Compound	Space group	System	measured	Theory	Remark	Atomic volume [Å³ per atom]
HfSeTe	C2/m	-	-	rVV10	-	28.8
AuInSTe	I212121	-	-	MACE-MPA-0+D3(BJ) (machine-learned potential)	-	28.2
rhombohedral ordered Sn0.7Si0.3	R3m, No. 160	-	-	DFT-PBEsol	-	30.0
trigonal Cd3 Se1 Te5 Zn3	P3m1, No. 156	-	-	DFT-r2SCAN	-	30.8
monoclinic ordered CuGaSe1.5S0.5	C2, No. 5	-	-	DFT-r2SCAN	-	21.0
tetragonal Ag1 Cu1 Ir1	P4/nmm, No. 129	-	-	DFT-r2SCAN	-	14.3
InSn	P4/mmm	at 2 GPa	-	DFT-r2SCAN	-	25.9
In2GaAlSb3As	P1	-	-	PET-MAD-S 1.6 (machine-learned potential)	-	30.2
tetragonal Al2 Ni1 Pt1	P4/mmm, No. 123	uniaxial strain ε = +1.6% along [001]	-	rVV10	-	13.8
KNbO3	P4mm	-3% uniaxial strain along [001]	unstrained KNbO3 (P4mm): volume 12.98 Å³/atom (diffraction)	DFT-PBEsol	-	12.6
BaAg2Al3	P6/mmm	-	-	PET-OMat-S (machine-learned potential)	-	21.8
tetragonal ordered SrMnSn0.25Ge0.75	I4mm, No. 107	-	-	DFT-HSE06	not the ground state; doubtful	26.4
orthorhombic Hf1 N2 Ti2	Immm, No. 71	at p = 2.5 GPa	-	DFT-r2SCAN	-	12.2
cubic ordered Al0.25In0.75P	Pm-3m, No. 221	-	-	PET-OMat-S (machine-learned potential)	-	19.9
tetragonal Ga2 In1 P3	I-4m2, No. 119	-	-	CAM-B3LYP	-	21.5
orthorhombic Ag1 Sb1 Sn1	Ima2, No. 46	-	-	optB88-vdW	-	26.0
trigonal Hf2 S6 Sn1	P-3m1, No. 164	at p = 0.5 GPa	-	rVV10	-	22.7
tetragonal Pt1 Ti2	I4/mmm, No. 139	-	-	DFT (LDA)	-	15.1
orthorhombic BaN6 (barium diazide)	Fddd, No. 70	-	-	DFT-PBEsol	-	16.9
orthorhombic ordered Mg0.25Hg0.75O	Cmmm, No. 65	-	-	DFT-PBEsol	-	13.2
monoclinic ordered MgSb1.5As0.5	C2, No. 5	-	-	OFR2	-	28.4
Ta2VCN2	Cm	-	-	DFT-r2SCAN	-	10.3
tetragonal Cd1 S6 Zn5	P-4m2, No. 115	-	-	DFT-PBEsol	-	20.0
tetragonal Cd1 F4 Rb2	I4/mmm, No. 139	(001) in-plane biaxial strain of +1.6%	-	SevenNet-0 (machine-learned potential)	-	20.9
trigonal P1 Se2 Y3	P-3m1, No. 164	-	-	vdW-DF3-opt2	-	23.1
rhombohedral Ag1 Bi4 La1 S8	R3m, No. 160	-	-	PET-OMat-S (machine-learned potential)	-	29.5
cubic Cl6 Cs2 Ir1 Tl1	Fm-3m, No. 225	-	-	DFT (LDA)	-	27.7
monoclinic Cd1 Ga2 Se2 Te2	C2, No. 5	-	-	PET-MAD-S 1.6 (machine-learned potential)	-	29.4
rhombohedral Ba2 La1 O6 Ta1	R-3, No. 148	-	-	r²SCAN+rVV10	-	16.0
hexagonal La1 Pt1 Sn1	P-6m2, No. 187	(11-20) in-plane biaxial strain of -1.2%	unstrained La1 Pt1 Sn1 (Pnma): volume 23.63 Å³/atom (diffraction)	r²SCAN+rVV10	-	24.5
Na2SnBr4	Cmmm	-	-	rev-vdW-DF2	-	31.3
rhombohedral ordered Sc0.5In0.25Al0.25N	R-3m, No. 166	uniaxial strain ε = +2% along [0001]	-	DFT (LDA)	-	10.7